{"compound": "orthorhombic stannous selenide", "space_group": "Pnma", "system": "isolated sheet, 2-layer slab", "method": "GGA-PBEsol", "conduction band minimum below the vacuum level [eV]": 3.63, "measured": "SnSe (orthorhombic (GeS-type, Pnma)): electron affinity 4.03 eV ((100) face, photoemission plus optical absorption)"}
{"compound": "CaB6", "space_group": "Pm-3m", "system": "neutral B interstitial, 56-atom cell, B-rich", "method": "r²SCAN", "formation energy [eV]": 3.68}